Formula & Symmetry & Case & Method & Remark & Result & experiment \\
\hline
Cd₄Se₃Te & P4/mmm, no. 123 & Cl(Te) defect, substitution level 1/4 & MACE-MPA-0 (machine-learned potential) & - & substitution energy -1.44 eV & - \\
(001)-oriented Ti₄ZrN₅ surface & I4/m, no. 87 & 6.4-Å-thick slab & DFT-r2SCAN & - & work function 2.61 eV & - \\
ZnMg₃O₄ & Pm3̄m, no. 221 & Ag(Zn) defect, substitution level 1/4 & DFT-PBEsol & doubtful & net spin moment of the cell 0.407 μB; largest spin moment on one atom 0.134 μB & - \\
Si₃Ge & Imm2, no. 44 & P(Ge) defect, substitution level 1/8 & revPBE & doubtful: it includes the strain energy of another functional's geometry & substitution energy 0.22 eV & - \\
ZrHfH₄ & C2/m, no. 12 & neutral Nᵢ defect, 24-atom simulation cell, with respect to the elemental phases & DFT-r2SCAN & doubtful: it includes the strain energy of another functional's geometry & formation energy -0.02 eV & - \\
InGaAl2O6 & P-3m1 & (10-10) surface, 5.5 Å film & HSE06@PBE & - & computed smallest direct gap 3.334 eV & - \\
rhombohedral Bi2Se3 & R-3m & sheet, 1 layer & PBE0@PBE & - & computed smallest direct gap 2.358 eV & Bi2Se3 (tetradymite-type, 6 quintuple layers, R-3m): optical gap = 0.5 eV (few layers, film, 6 layers, optical absorption) \\
LiCuClBr & P3m1 & - & DFT-r2SCAN & - & volume 21.5 Å³ per atom & - \\